When In4TeSe2S (P3m1) is calculated with DFT (LDA), the mean atomic volume is 29 Å^3/atom.
We ran DFT-PBEsol on PbCdTe2 (P3m1) and found that its mean atomic volume is 39 Å^3/atom.
We ran TPSS on Al2InBP4 (P3m1) and found that its mean atomic volume is 20 Å^3/atom.
We ran DFT-PBEsol on PbCdPSb (R3m) and found that its mean atomic volume is 32 Å^3/atom.
When AlB5As6 (Amm2) is calculated with GFN1-xTB (tight binding), the mean atomic volume is 17 Å^3/atom.
We ran PET-MAD-S 1.6 (machine-learned potential) on TeMoSe6 (Pmm2) and found that its mean atomic volume is 34 Å^3/atom.
We ran MACE-MPA-0 (machine-learned potential) on rock-salt ScN (Fm-3m) and found that its mean atomic volume is 12 Å^3/atom. When it is measured, the volume is 10.94 Å³/atom (diffraction).
We ran MACE-MPA-0 (machine-learned potential) on Ti2Zr3O10 (I4/mmm) (under an applied pressure of 4.5 GPa) and found that its mean atomic volume is 10 Å^3/atom.
When CuAsO (Pnma) is calculated with DFT (LDA), the mean atomic volume is 14 Å^3/atom.
When Fe2In2CSe (P4mm) ((001) in-plane biaxial strain of -0.8%) is calculated with DFT-PBEsol, the mean atomic volume is 17 Å^3/atom.
We ran PET-MAD-S 1.6 (machine-learned potential) on Pd3PtSr2As4 (Cm) and found that its mean atomic volume is 20 Å^3/atom.
We ran DFT-PBE on NbAlCa2O6 (P4/mmm) and found that its mean atomic volume is 12 Å^3/atom.